DFT results

GGA-PBEsol gives Ga6 Mo2 Nb1 Pt2 (space group Cm) a volume of 15.2 Å³/atom.

HSE predicts that Se4 Si1 Zr1 (space group I4_1/amd) has a volume of 24.7 Å³/atom.

DFT-LDA gives Mn2Au3 (space group I4/mmm) a volume of 15.5 Å³/atom.

r2SCAN+D3(BJ) predicts that monosilane (space group I-43m) ((111)-plane biaxial strain: -0.8%) (remark: doubtful: two programs disagree under rVV10) has a volume of 13.0 Å³/atom.

GGA-PBEsol gives Hf1 Pd1 (space group P4/nmm) ((110)-plane biaxial strain: -3%) a volume of 17.0 Å³/atom.

rSCAN predicts that Al3 Ga2 In1 P6 (space group P3m1) has a volume of 21.3 Å³/atom.

In experiments on unstrained GeO2 (P42/mnm), the volume is 9.20 Å³/atom (diffraction). GGA-PBEsol gives alpha-cristobalite GeO2 (space group P41212) (-2% uniaxial strain along [100]) a volume of 14.6 Å³/atom.

PET-OMAD-S+D3(BJ) (machine-learned potential) gives C13H10N4Te5 (space group C2) ((010)-plane biaxial strain: -0.75%) (remark: doubtful: it relaxed to a cell whose proportions differ from the given one's by over 8%) a volume of 13.5 Å³/atom.

GGA-PBEsol predicts that Ag3 Sb2 (space group Ibam) has a volume of 21.3 Å³/atom.

SevenNet-0 (machine-learned potential) gives Br4 Cl2 In2 Pd1 (space group I4/mmm) (-1% axial strain in the [001] direction) a volume of 29.6 Å³/atom.

rVV10 gives C14H10P4 (space group P-1) a volume of 11.9 Å³/atom.

GGA-PBEsol gives Cl6 Cu1 Ni1 (space group R-3) a volume of 19.1 Å³/atom.

PET-MAD-S 1.6 (machine-learned potential) predicts that TiIrRhGa (space group I-4m2) has a volume of 14.3 Å³/atom.

PET-OMat-S (machine-learned potential) gives K2Al2S3Te (space group C2) a volume of 29.0 Å³/atom.

vdW-DF3-opt1 predicts that Hg1 Mg1 S2 (space group Pmc2_1) has a volume of 24.1 Å³/atom.

Measurements on C6H15Cl3CuN2O (Pna21) find a volume of 9.76 Å³/atom (93 K, diffraction). CHGNet 0.3.0+D3(BJ) (machine-learned potential) predicts that C6H15Cl3CuN2O (space group Pna2_1) has a volume of 9.1 Å³/atom.

GGA-PBEsol gives Fe3 Zn1 (space group Immm) a volume of 11.6 Å³/atom.

r2SCAN+rVV10 predicts that Ge1 Rh1 Sc1 (space group P-62m) (+1.6% axial strain in the [11-20] direction) has a volume of 16.4 Å³/atom.

OFR2 predicts that InGeP (space group P63mc) has a volume of 21.4 Å³/atom.

revTPSS gives Br6 Sb1 Tl3 (space group Fm-3m) a volume of 40.3 Å³/atom.

r²SCAN predicts that C6 Cr3 Ti2 W1 (space group C2/m) (-3% axial strain in the [010] direction) has a volume of 9.5 Å³/atom.

r²SCAN gives B6 In2 N5 P3 (space group P3m1) a volume of 10.5 Å³/atom.

SevenNet-0 (machine-learned potential) predicts that Hf2 Nb5 (space group I4/mmm) has a volume of 19.4 Å³/atom.

SevenNet-l3i5 (machine-learned potential) gives Ga5 Hf4 Zn2 (space group P2/m) a volume of 17.8 Å³/atom.